Calculated properties

We ran DFT (r2SCAN) on Co2Ni5RuGe2Si6 [P1] and found that its formation energy per atom is -0.35 eV atom⁻¹.
When bixbyite indium sesquioxide [#206] is calculated with DFT (LDA) (remark: doubtful: it includes the strain energy of another functional's geometry), the formation energy per atom is -1.92 eV atom⁻¹. In experiments on In2O3 (Ia-3), the formation enthalpy is -925.8 kJ/mol (298 K, Kubaschewski thermochemical tables).
We ran PBEsol+D3(BJ) on BaSb2B2O7 [R32] and found that its formation energy per atom is -2.28 eV atom⁻¹.
We ran r²SCAN+rVV10 on Hf2CuIn [#139] (remark: doubtful: it includes the strain energy of another functional's geometry) and found that its formation energy per atom is -0.21 eV atom⁻¹.
When FeCo5Ga6 [#71] is calculated with hybrid DFT (HSE06) (remark: doubtful: it includes the strain energy of another functional's geometry), the formation energy per atom is 0.00 eV atom⁻¹.
We ran hybrid DFT (HSE06) on Na2RaSnSe4 [#121] and found that its formation energy per atom is -1.25 eV atom⁻¹.
When La2Au2Ga [P4/mbm] is calculated with PET-MAD-S 1.6 (machine-learned potential), the formation energy per atom is -0.80 eV atom⁻¹.
We ran DFT-PBEsol on NbNi2 [#63] and found that its formation energy per atom is -0.27 eV atom⁻¹.
We ran r²SCAN-L on Cd2SPo [#122] and found that its formation energy per atom is -0.53 eV atom⁻¹.
When WMoCr [#129] is calculated with DFT-PBEsol, the formation energy per atom is 0.07 eV atom⁻¹.
We ran DFT (LDA) on YScTa2Ir4Sb4 [#6] (remark: doubtful: it includes the strain energy of another functional's geometry) and found that its formation energy per atom is -0.69 eV atom⁻¹.
We ran rVV10 on BiIO4 [#29] and found that its formation energy per atom is -0.99 eV atom⁻¹.
We ran revTPSS on V3Al2C [#213] (remark: doubtful: it includes the strain energy of another functional's geometry) and found that its formation energy per atom is -0.45 eV atom⁻¹.
We ran SG4 on an ultrathin sheet of Mo3S2Se3Te [#8] (1 monolayer) (remark: doubtful: it includes the strain energy of another functional's geometry) and found that its formation energy per atom is -0.71 eV atom⁻¹.
We ran rev-vdW-DF2 on Zr4N4At3I [#42] and found that its formation energy per atom is -1.55 eV atom⁻¹.
When Co2Pt3Ni [#123] is calculated with SevenNet-l3i5 (machine-learned potential), the formation energy per atom is -0.11 eV atom⁻¹.
We ran SevenNet-0 (machine-learned potential) on CaMg2Hf9N3 [#164] and found that its formation energy per atom is -0.74 eV atom⁻¹.
We ran rVV10 on Pt3Se4Te2 [#8] and found that its formation energy per atom is -0.34 eV atom⁻¹.
When Ti3WRu2 [#123] is calculated with DFT-PBEsol, the formation energy per atom is -0.50 eV atom⁻¹.
We ran hybrid DFT (HSE06) on Ba2Rh [#164] (remark: doubtful: it includes the strain energy of another functional's geometry) and found that its formation energy per atom is -0.25 eV atom⁻¹.
When CsLaTe2 [#166] is calculated with hybrid DFT (HSE06), the formation energy per atom is -1.72 eV atom⁻¹.
We ran DFT-PBEsol on Mg2Pt [#140] and found that its formation energy per atom is -0.67 eV atom⁻¹. In the lab, it shows a formation enthalpy of -195.6 kJ/mol, or -0.6758 eV/atom (powder, 298 K, solution calorimetry in tin).
We ran r²SCAN+D3(BJ) on Ag5Sn [Cmmm] (remark: doubtful: it includes the strain energy of another functional's geometry) and found that its formation energy per atom is 0.02 eV atom⁻¹.
When In2Al2BAs3P2 [#8] is calculated with hybrid DFT (HSE06), the formation energy per atom is -0.30 eV atom⁻¹.
When Sr2TaTiNi2As4 [#21] is calculated with r²SCAN+rVV10, the formation energy per atom is -0.88 eV atom⁻¹.
When Hg2SeS [#8] is calculated with MACE-MPA-0 (machine-learned potential), the formation energy per atom is -0.17 eV atom⁻¹.
We ran BLYP on TaNbSnO6 [#8] and found that its formation energy per atom is -2.68 eV atom⁻¹.
When Hf6Te7Se5 [#6] is calculated with MACE-MPA-0 (machine-learned potential) (remark: doubtful: it includes the strain energy of another functional's geometry), the formation energy per atom is -1.05 eV atom⁻¹.
When Ba2PdS [Imma] is calculated with PET-OMAD-S+D3(BJ) (machine-learned potential), the formation energy per atom is -1.22 eV atom⁻¹.
We ran DFT (r2SCAN) on TaMoS2Se2 [#10] (remark: doubtful: it includes the strain energy of another functional's geometry) and found that its formation energy per atom is -0.95 eV atom⁻¹.
We ran optB88-vdW on TiTa3Nb2Ge3 [#146] (remark: doubtful: it includes the strain energy of another functional's geometry) and found that its formation energy per atom is 0.05 eV atom⁻¹.
We ran DFT (LDA) on WNiGe [#62] (remark: doubtful: it includes the strain energy of another functional's geometry) and found that its formation energy per atom is -0.10 eV atom⁻¹.